{"compound": "SiC", "space_group": "P3m1", "method": "PBE", "remark": "without LO-TO splitting", "ω_max(Γ) [cm⁻¹]": 908, "observed": "SiC (3C (zinc blende), F-43m): highest zone-centre phonon 797.5 cm⁻¹ (292 K, FTIR reflectance)"}
{"compound": "Ru4Pt", "space_group": "I4/mmm", "method": "PET-OMat-S (machine-learned potential)", "remark": "without LO-TO splitting", "ω_max(Γ) [cm⁻¹]": 234}
{"compound": "wurtzite SiGe", "space_group": "P6_3mc", "system": "+3% (0001) biaxial strain, out-of-plane dimension fixed", "method": "PBEsol", "remark": "without LO-TO splitting", "ω_max(Γ) [cm⁻¹]": 385, "observed": "Si0.5Ge0.5 (diamond-type random alloy, Fd-3m): highest zone-centre phonon 490 cm⁻¹ (film, 300 K, Raman scattering)"}
{"compound": "WGa4", "space_group": "Immm", "method": "MACE-MPA-0 (machine-learned potential)", "remark": "doubtful: it relaxed to a cell whose proportions differ from the given one's by over 8%; without LO-TO splitting", "ω_max(Γ) [cm⁻¹]": 275}
{"compound": "antiperovskite Ti3AlN", "system": "uniaxially strained by +1.5% along [110]", "method": "MACE-MPA-0+D3(BJ) (machine-learned potential)", "remark": "without LO-TO splitting", "ω_max(Γ) [cm⁻¹]": 534}
{"compound": "Zn2STe", "space_group": "P3m1", "system": "(11-20)-plane biaxial strain: -1.5%", "method": "Stillinger-Weber (force field)", "remark": "without LO-TO splitting", "ω_max(Γ) [cm⁻¹]": 426}
{"compound": "γ-InSe", "system": "(0001)-plane biaxial strain: +0.5%", "method": "PET-MAD-S 1.6+D3(BJ) (machine-learned potential)", "remark": "without LO-TO splitting", "ω_max(Γ) [cm⁻¹]": 232, "observed": "unstrained InSe (gamma (layered), R3m): highest zone-centre phonon 227 cm⁻¹ (Raman)"}
{"compound": "NaYAsBr", "space_group": "R3m", "system": "pressure: 4 GPa", "method": "LDA", "remark": "without LO-TO splitting", "ω_max(Γ) [cm⁻¹]": 224}